DFT results

Within HSE06, beta-C2CuRb is found to have an orientationally averaged effective hole mass (harmonic average) of 1.021 m_0. monoclinic Mo2NiPt in P2/m (periodic 2/2 multilayer) was studied in PBEsol, where its ΔEf equals -0.17 eV atom⁻¹. Within HSE06, tetragonal Ga2SSe2 in I41md is found to have a V/N of 27.9 A^3/atom. CsAg2IBrCl in Amm2 (1 + 1 superlattice) was studied in PBEsol, where its ΔEf equals -0.90 eV atom⁻¹. monoclinic GeO4Si in P21 (periodic 2/2 multilayer) was studied in PBEsol, where its V/N equals 14.8 A^3/atom. tetragonal HfNiRuV in P4mm was studied in PET-OMat-S (machine-learned potential), where its V/N equals 14.7 A^3/atom. Within EAM (force field), FeCo2Ni2Pt in Amm2 (1 + 1 superlattice) is found to have an elastic-constant Debye temperature TD of 329.8 K. Ba2Sr2AgAuO4F2 in C2/m (4 + 4 superlattice) was studied in PBEsol, where its ⟨ε∞⟩ equals 3.747 and its directionally averaged long-wavelength refractive index equals 1.936. Measurements on CaMoO4 (I41/a) find a formation enthalpy of -1546 kJ/mol (powellite, tetragonal, 298 K). scheelite-type calcium molybdate in I41/a was studied in AM05 (remark: doubtful: it includes the strain energy of another functional's geometry), where its ΔEf equals -2.51 eV atom⁻¹. Within PBEsol, tetragonal Cr2Fe2GaInRu2 in P-4m2 (periodic 1/1 multilayer) is found to have a magnetic moment per atom of 0.27 μB per atom. Within PBEsol, monoclinic Bi2InSn2Tl in Pm (periodic 2/2 multilayer) is found to have a calculated density of 9.545 g/cm3, a mean NN distance of 3.333 Å, an a-axis lattice constant of 8.390 Å, a unit-cell parameter b of 3.418 Å, a lattice parameter c of 11.82 Å and a lattice parameter β (conventional cell) of 90.80 °. Within r2SCAN, hexagonal Co2Fe2NiPt in P6/mmm (periodic 2/2 multilayer) is found to have an electronic DOS in a window of about ±0.4 eV centered on the Fermi energy of 0.678 states/eV per atom, a spin polarisation near the Fermi level of -65.59 % and a highest spin magnetic moment among all atomic sites of 2.909 Bohr magnetons. Within vdW-DF, vanadium aluminum carbide MAX phase is found to have an electronic DOS in a window of about ±0.4 eV centered on the Fermi energy of 0.563 states/eV per atom. Within HSE06+D3(BJ), a 2D sheet of GaNi3Te2 (bilayer, one layer rotated by 180°, Te directly above Ni) is found to have an electronic DOS in a window of about ±0.2 eV centered on the Fermi energy of 0.403 states/eV per atom. Within r2SCAN, Y2ZnMg in P4/mmm is found to have a V/N of 25.1 A^3/atom. Cs2HfF4Br2 in C2/m was studied in r2SCAN, where its a-axis lattice constant equals 14.35 Å, its unit-cell parameter b equals 6.448 Å, its lattice parameter c equals 5.504 Å, its calculated density equals 4.439 g/cm3, its mean NN distance equals 2.360 Å and its lattice parameter β (conventional cell) equals 92.06 °. When InNaSe2 (R-3m) is measured, the volume is 23.79 Å³/atom (diffraction). rhombohedral InNaSe2 in R-3m was studied in r2SCAN, where its V/N equals 24.0 A^3/atom. tetragonal MoNi3Pd4 in P-4m2 was studied in AM05, where its calculated bandgap equals 0.00 eV. In experiments on AgInTe2 (I-42d), the formation enthalpy is -123 kJ/mol, or -0.3187 eV/atom. orthorhombic AgInTe2 (silver indium telluride) in Pmn21 was studied in optB88-vdW, where its ΔEf equals -0.20 eV atom⁻¹. rhombohedral BiInP2 in R3m was studied in RPA@r²SCAN (remark: doubtful: it includes the strain energy of another functional's geometry), where its ΔEf equals 0.13 eV atom⁻¹. Within PBEsol, 2H-copper gallium oxide (remark: doubtful) is found to have an orientationally averaged effective hole mass (harmonic average) of 3.427 m_0. tetragonal Co2NbTa2Ti2W in P-4m2 (periodic 1/1 multilayer) was studied in HSE06, where its V/N equals 15.0 A^3/atom. Within rSCAN, monoclinic AlAs2GaIn2N2 in Pm (periodic 1/1 multilayer) is found to have a calculated bandgap of 0.00 eV. monoclinic BaBi2Cd2H2Sr in P21/m (periodic 2/2 multilayer) was studied in r2SCAN (remark: doubtful), where its extinction coefficient at 589 nm equals 1.222.